When Sn$_3$S$_2$Se (P$\bar{3}$m1) is calculated with r2SCAN, the volume is 25.4 Å³/atom.
When SnGeO$_4$ (P2$_1$2$_1$2) is calculated with PBE, the volume is 10.9 Å³/atom.
When cubic boron arsenide is calculated with r2SCAN, the volume is 13.7 Å³/atom. As measured, it has a volume of 13.63 Å³/atom (diffraction).
We ran revPBE on Ni$_3$Fe (C2/m) (-0.5% biaxial strain in the (001) plane) and found that its volume is 11.3 Å³/atom. In the lab, unstrained Ni3Fe (Pm-3m) shows a volume of 11.14 Å³/atom (diffraction).
When Zr6CoZn (Pm-3) is calculated with SevenNet-0 (machine-learned potential), the volume is 20.2 Å³/atom.
We ran PBEsol on Mn$_3$FePd$_3$Ni (Imm2) (+1.5% uniaxial strain along [100]) (remark: not the ground state) and found that its volume is 13.5 Å³/atom.
We ran rigid-ion Morse (force field) on ScAlO$_3$ (scandium aluminate) (R3c) (+1.2% uniaxial strain along [11-20]) and found that its volume is 10.1 Å³/atom. Experiment gives unstrained ScAlO3 (Pnma) a volume of 9.30 Å³/atom (diffraction).
When GeSiN$_2$O (Cc) (at 2 GPa) is calculated with PET-OMat-S (machine-learned potential), the volume is 12.9 Å³/atom.
When Pt$_4$S$_3$Se$_4$Te (Cm) is calculated with r2SCAN+D3(BJ), the volume is 20.8 Å³/atom.
When NaMgPO$_3$ (Cmcm) is calculated with MACE-MPA-0 (machine-learned potential), the volume is 12.8 Å³/atom.
We ran ADP (force field) on hexagonal close-packed nickel (-2.4% biaxial strain in the (11-20) plane) and found that its volume is 10.6 Å³/atom. Measurements on unstrained Ni (Fm-3m) find a volume of 10.94 Å³/atom (diffraction).
We ran rev-vdW-DF2 on monoclinic TaMo2ReS8 (P2/m, #10) and found that its volume is 17.8 Å³/atom.
We ran GFN1-xTB (tight binding) on GeSi$_3$ (Pmc2$_1$) and found that its volume is 22.6 Å³/atom.
We ran PBEsol on LaSc (P4/mmm) (+1% biaxial strain in the (001) plane) and found that its volume is 28.8 Å³/atom.
When Sr$_3$Cr$_2$O$_5$F$_2$ (I4/mmm) is calculated with PBE+U, the volume is 13.7 Å³/atom.
We ran PET-OMAD-S (machine-learned potential) on AuAg$_2$Sn$_3$ (Fmm2) (-1% uniaxial strain along [100]) and found that its volume is 21.1 Å³/atom.